formula, symmetry, system, method, remark, result, observed
L21 MnNi₂Sb, -, -, LDA, doubtful: it includes the strain energy of another functional's geometry, ΔEf 0.0 eV per atom, -
BeS₄Te₂Zn₅, "P3m1, no. 156", -, PET-MAD-S 1.6 (machine-learned potential), -, ΔEf -0.8 eV per atom, -
AgAuCl₆, "P312, no. 149", "(0001) biaxial strain, ε = +2.25%", HSE, -, volume 26 Å³ per atom, -
O, "Cmcm, no. 63", starting from the Cmcm structure, rVV10, -, isotropic shear modulus μ (Hill approximation) 6.63 GPa; Young's modulus (Voigt–Reuss–Hill average) 17.64 GPa; VRH Poisson's ratio 0.330, -
As₃PS₂Te₄, "Cm, no. 8", -, r²SCAN-L, doubtful: it includes the strain energy of another functional's geometry, ΔEf 0.0 eV per atom, -
In₃S₄SbTe₂, "Cm, no. 8", "ε_[001] = +0.8%, uniaxial", HSE, -, a 13.15 angstrom; b-axis length 7.619 angstrom; lattice parameter c 8.341 angstrom; density 4.239 g cm⁻³; average distance from each atom to its closest neighbor 2.535 angstrom; min. Te–1NN distance 2.723 angstrom, -
C₄NNa₄P₃, "Fmm2, no. 42", C2-ordered, MACE-MPA-0 (machine-learned potential), doubtful: it relaxed to a cell whose proportions differ from the given one's by over 8%, volume 22 Å³ per atom, -
ScGeSbSe4, R3m, -, r²SCAN+rVV10, -, a 3.901 angstrom; lattice parameter c 39.98 angstrom; density 5.250 g cm⁻³; average distance from each atom to its closest neighbor 2.687 angstrom; min. Sb–1NN distance 2.741 angstrom; first-shell Sb bond distance (max.) 3.064 angstrom, -
tetragonal Pt₂Si, -, -, HSE, -, volume 15 Å³ per atom, volume = 15.49 Å³/atom (diffraction)
Ba₂Ga₄Li₃Pd, "P4̄m2, no. 115", -, GGA-PBEsol, -, volume 22 Å³ per atom, -
face-centered cubic Au, -, "(111) biaxial strain, ε = -1.5%", MVS, -, optical reflectivity at a wavelength of 589 nm 92.80 %; n at 589 nm 0.215; Im(ñ) at 589 nm 3.234; n at 193 nm 1.351; Im(ñ) at 193 nm 1.212, "unstrained Au (Fm-3m): refractive index = 0.2 (at 600 nm, interference layer reflectometry)"
O₄Pb₃, "P4₂/mbc, no. 135", "(100) biaxial strain, ε = +2%", r²SCAN, -, lattice parameter c 6.779 angstrom; density 8.605 g cm⁻³; average distance from each atom to its closest neighbor 2.199 angstrom; min. Pb–1NN distance 2.151 angstrom; first-shell Pb bond distance (max.) 2.346 angstrom; (100) out-of-plane strain -3.434 %, "unstrained O4Pb3 (minium, P42/mbc): density = 8.926 g/cm³ (X-ray density); unstrained O4Pb3 (tetragonal, P42/mbc): a = 8.815, c = 6.563 Å"
AlCoCuRu, "P4mm, no. 99", +4.5% shear deformation between [001] and [110], PET-OMat-S (machine-learned potential), -, elastic strain energy 10.27 meV/atom; shear stress τ 5.897 GPa, -
C₂₆H₂₆S₂, "P1̄, no. 2", at a pressure of 4 GPa, rVV10, -, computed smallest valence-to-conduction band gap at the same k-point 2.051 eV, -
Ga₆InN₇, "R3m, no. 160", -, r²SCAN, -, volume 12 Å³ per atom, -
Li₂MoNa₂O₄, "C2/m, no. 12", -, PET-OMat-S (machine-learned potential), -, volume 12 Å³ per atom, -